Computed values

TiMoS4 in P-6m2 | BLYP (remark: doubtful) | electronic density of states near the Fermi level (within about 0.2 eV) 0.186 states/eV per atom
Sn2SeTe in R-3m, no. 166, on the lattice of Ge2SeTe | PBEsol | average nearest-neighbor distance 2.833 Å | average Sn-site bond length (6 nearest neighbors) 2.868 Å
HZO in Cmmm, no. 65 | WC (remark: doubtful: it includes the strain energy of another functional's geometry) | ΔHf -3.60 eV per atom
Sc2Y2AlN5 in R3m, no. 160 | PET-OMAD-S+D3(BJ) (machine-learned potential) | elastic stiffness constant C44 139.2 GPa | ν_VRH 0.219 | speed of sound (longitudinal, polycrystalline) 8.472 km s⁻¹ | speed of sound (shear waves, polycrystal) 5.084 km s⁻¹ | elastic Debye temperature θD 741.3 K
ScGaAl2N4 in P-42m, no. 111 | SevenNet-l3i5 (machine-learned potential) (remark: without LO-TO splitting) | highest-frequency Γ mode without LO–TO splitting 694 cm^-1
HgZn5Se6 in Pm, no. 6, +1% biaxial strain in the (001) plane | LDA | mh* (harmonic average over directions) 0.157 mₑ | E_strain 1.801 meV per atom | average in-plane normal stress (+ tensile, − compressive) 1.246 GPa
CrMoO6 in P4/n | r2SCAN (remark: doubtful: it relaxed to a cell whose proportions differ from the given one's by over 8%) | Γ-point frequency of the computational cell's topmost phonon branch 1056 cm^-1
Li2La in Fd-3m, no. 227 | WC | electronic density of states near the Fermi level (within about 0.2 eV) 1.369 states/eV per atom | arithmetic mean of the Voigt and Reuss shear moduli 7.03 GPa | Hill-averaged Young's modulus 19.00 GPa | elastic stiffness constant C11 32.82 GPa | elastic stiffness constant C12 15.59 GPa | elastic stiffness constant C44 6.13 GPa
A15 V3Pb in Pm-3n, no. 223, +1.6% uniaxial strain along [111], other dimensions held | SevenNet-0 (machine-learned potential) | E_strain 2.120 meV per atom | stress along the uniaxial loading direction (positive for tension) 2.631 GPa
HfZrGe2O8 in P422, no. 89, +2.4% biaxial strain in the (001) plane, other dimensions held | PBEsol (remark: doubtful) | E_strain 17.99 meV per atom
tin disulfide in Fm-3m, no. 225 | r2SCAN | electronic density of states near the Fermi level (within about 0.2 eV) 0.822 states/eV per atom
ZrTi2N2O in I4mm, no. 107, +1.5% biaxial strain in the (100) plane | RPBE | electronic density of states near the Fermi level (within about 0.2 eV) 0.517 states/eV per atom | E_strain 5.203 meV per atom | average in-plane normal stress (+ tensile, − compressive) 5.030 GPa
I-AuBr in I41/amd | GW (G₀W₀@PBE) | calculated minimum direct band gap 2.443 eV
NbW2CN2 in P-6m2, no. 187, -2.4% biaxial strain in the (0001) plane, other dimensions held | PBE | electronic density of states near the Fermi level (within about 0.2 eV) 0.278 states/eV per atom
InAl3N4 in Cm, no. 8, +0.5% uniaxial strain along [001] | PBE+D3(BJ) | calculated energy gap 2.25 eV
Si5Ge3 in P-43m | GFN1-xTB (tight binding) (remark: doubtful: the gap is so narrow that the bands may be inverted) | mh* (harmonic average over directions) 0.244 mₑ
Ba2HfZrN4 in P4mm, no. 99 | PBE | calculated energy gap 1.02 eV
Pb5C4Ge in R3m, no. 160 | r2SCAN | electronic density of states near the Fermi level (within about 0.2 eV) 0.181 states/eV per atom
GeSiN2O in P21, no. 4 | r2SCAN | V/N 12.8 Å^3/atom
Ag2AlInTe4 in I-4, +1.6% biaxial strain in the (001) plane | PBE | E_strain 1.974 meV per atom | average in-plane normal stress (+ tensile, − compressive) 0.633 GPa
WMn in Pm-3m, no. 221 | PBEsol (remark: not the ground state) | bulk modulus B 289 GPa
Sc2AlN3 in I4/mmm, no. 139 | LDA | V/N 10.1 Å^3/atom
orthorhombic platinum silicide, at 12 GPa | LDA | V/N 14.0 Å^3/atom; vs experimental value: PtSi (Pnma) at ambient pressure: volume 14.79 Å³/atom (diffraction)
LaCuOSe in P4/nmm | WC | calculated energy gap 1.39 eV; vs experimental value: band gap 2.82 eV